First-principles data

| compound | symmetry | system | theory | remark | highest zone-center phonon frequency [cm-1] | measured |
|---|---|---|---|---|---|---|
| Cu2ZnSiS2Se2 | #42 | - | DFT-PBEsol | without LO-TO splitting | 452 | - |
| ZrVSi2O7 | C2 | - | CHGNet 0.3.0 (machine-learned potential) | without LO-TO splitting | 1008 | - |
| NaCl-type SrO | - | +0.5% axial strain in the [110] direction | DFT (r2SCAN) | without LO-TO splitting | 220 | unstrained SrO (Fm-3m): highest zone-centre phonon = 224 cm⁻¹ |
| CdHgSTe | #160 | under biaxial strain of -1.2% in the (10-10) plane | Stillinger-Weber (force field) | without LO-TO splitting | 353 | - |
| HfSeH2 | #160 | - | PET-OMAD-S (machine-learned potential) | without LO-TO splitting | 1394 | - |
| AgRhPdZn | #216 | - | hybrid DFT (HSE06) | without LO-TO splitting | 197 | - |
| InGaAlVAs4 | #6 | +0.8% axial strain in the [100] direction | DFT (r2SCAN) | without LO-TO splitting | 345 | - |
| FeAlGe | P4/nmm | - | PET-OMat-S (machine-learned potential) | without LO-TO splitting | 345 | - |